Formula & Space group & Case & experiment & Method & Remark & Result \\
\hline
AuAs & P2_1/m & at the lattice parameters of AuSb & - & DFT (PBEsol) & - & mean density of states in a window of roughly ±0.2 eV centred on E_F 0.444 states/eV per atom; mean Fermi velocity ⟨v_F⟩ 6.851 10⁵ m/s \\
brookite titania & Pbca & +4.5% shear, axes [100] and [001] & - & GFN1-xTB (tight binding) & - & lowest ω_opt(Γ) (< 0 if imaginary) 84.69 cm^-1 \\
β-cristobalite-type germania & I-42d & +2% biaxial strain parallel to (001) & unstrained GeO2 (P42/mnm): volume 9.21 Å³/atom (diffraction) & PBEsol+D3 & - & V/N 15.3 A^3/atom \\
BaCu2O2 & I4_1/amd & - & - & HSE06+D3(BJ) & - & theoretical VBM–CBM gap 2.63 eV \\
HfZrN2O & I4mm & - & - & WC & - & V/N 17.4 A^3/atom \\
BaRh2Sn & R-3m & - & - & PET-OMAD-S (machine-learned potential) & without LO-TO splitting & ω_max(Γ) 218 cm^-1 \\
YHfSbO6 & P312 & - & - & r2SCAN meta-GGA & - & ε_s 15.1 \\
AgLaF4 & P4/mmm & - & - & PET-OMAD-S (machine-learned potential) & - & Voigt–Reuss–Hill shear modulus 100.8 GPa; isotropic Young's modulus in the Voigt–Reuss–Hill (VRH) scheme 251.5 GPa; C11 277.0 GPa; C12 97.87 GPa; C13 92.58 GPa; C33 385.9 GPa \\
InAl3P2Sb2 & R3m & - & - & mTASK & - & electron effective mass 0.19 m₀ \\
Ba2SrNa & P4mm & at the lattice parameters of Ba2SrCa & - & r2SCAN meta-GGA & - & mean density of states in a window of roughly ±0.2 eV centred on E_F 1.216 states/eV per atom; mean Fermi velocity ⟨v_F⟩ 2.863 10⁵ m/s; direction-averaged ω_p 2.495 eV; free-carrier plasma energy in the ab plane 2.688 eV; Drude ħω_p (c-axis component) 2.054 eV; orientation-averaged ρλ product 27.72 10⁻¹⁶ Ω m² \\
InGa2AlP4 & P-42m & - & - & GFN1-xTB (tight binding) & - & V/N 22.9 A^3/atom \\
Ba2GeO4 (barium orthogermanate) & I4/mmm & - & - & DFT (PBEsol) & - & theoretical lowest direct band-gap energy E_dir 2.963 eV \\
Mg4SSeTe2 & P3m1 & - & - & revTPSS & doubtful: it includes the strain energy of another functional's geometry & ΔH_f -1.11 eV atom⁻¹ \\
Al3Y & Pm-3m & at the lattice parameters of Mg3Y & - & HSE06 hybrid DFT & without LO-TO splitting & ω_max(Γ) 174 cm^-1 \\
Zn6HgS6Se & R3m & - & - & HSE06 hybrid DFT & - & theoretical lowest direct band-gap energy E_dir 1.911 eV \\
wurtzite beryllium sulphide & P6_3mc & +2% biaxial (0001) strain at constant perpendicular cell length & - & TASK & - & theoretical lowest direct band-gap energy E_dir 6.374 eV \\
YFI2 & P6_3/mmc & -1.5% biaxial strain parallel to (11-20) & - & DD-RSH-CAM & - & theoretical lowest direct band-gap energy E_dir 4.343 eV \\
NaHg2AlS4 & I-42m & - & - & PET-OMat-S+D3(BJ) (machine-learned potential) & - & V/N 23.9 A^3/atom \\
LaHf2CoIr & Cmcm & - & - & r2SCAN meta-GGA & - & ΔH_f -0.50 eV atom⁻¹ \\
SiGeO4 & P1 & - & - & MACE-MPA-0 (machine-learned potential) & - & V/N 14.0 A^3/atom \\
MnO (manganese monoxide) & Cmc2_1 & -1% biaxial strain parallel to (001) & - & LDA+U & - & total magnetic moment per atom 0.00 μB/atom \\
Zr3Ta6BC2 & C2/m & - & - & HSE12s & - & theoretical VBM–CBM gap 0.00 eV \\
Ti2Co & I4/mmm & at 4 GPa & Ti2Co (Fd-3m) at ambient pressure: volume 12.70 Å³/atom (diffraction) & HSE06 hybrid DFT & - & V/N 14.4 A^3/atom \\
CuSnO2 & P63/mmc & - & - & DFT (PBEsol) & without LO-TO splitting & ω_max(Γ) 508 cm^-1 \\